Simulation summary

At the r2SCAN+U level, CuFe2Li5O8 (P2, no. 3) shows a V/N of 8.5 A^3/atom.

According to r2SCAN+U+rVV10, K3Mn5Na2O10 (P21/m, no. 11) has a V/N of 12.1 A^3/atom.

According to r²SCAN, B4CrY (Pbam, no. 55) has a V/N of 9.8 A^3/atom. In the lab, B4CrY (Pbam) shows a volume of 9.87 Å³/atom (diffraction).

At the r2SCAN+U level, Co2Cr3O12 (C222, no. 21) shows a V/N of 15.0 A^3/atom.